How well do first-principles methods describe RbSbB2O6 (Cc)?

### Volume
| source | value | notes |
|---|---|---|
| r2SCAN meta-GGA | 12.82 Å³/atom | calculated |
| DFT (PBE) | 13.43 Å³/atom | calculated |
| expt. | 12.67 Å³/atom | 293 K, diffraction |